When RuSe2 [Pa-3] is calculated with GW (G0W0 from PBE) (remark: doubtful: the gap is so narrow that the bands may be crossed or inverted), the theoretical smallest direct gap is 0.297 eV.
When vanadium aluminum carbide MAX phase [P63/mmc, No. 194] is calculated with PBEsol, the lattice constant a is 2.879 Å, the lattice constant c is 13.03 Å, the density is 5.003 g/cm³ and the mean distance to the nearest neighbour is 2.177 Å. In experiments on it, a = 2.91, c = 13.14 Å (powder, XRD) and the density is 4.8 g/cm³ (211 MAX phase).
We ran PET-MAD-S 1.6 (machine-learned potential) on rosiaite (lead metaantimonate) ((0001) in-plane biaxial strain of +1%) and found that its volume is 15.0 Å³/atom. When unstrained PbSb2O6 (P-31m) is measured, the volume is 14.54 Å³/atom (diffraction).
When ScGaAlN3 [P3m1, No. 156] is calculated with PBEsol, the elastic constant C13 is 93.93 GPa, the elastic constant C33 is 504.9 GPa, the elastic constant C44 is 118.3 GPa, the Poisson's ratio (Hill average) is 0.244, the longitudinal speed of sound in a polycrystal is 8.945 km/s and the transverse speed of sound in a polycrystal is 5.202 km/s.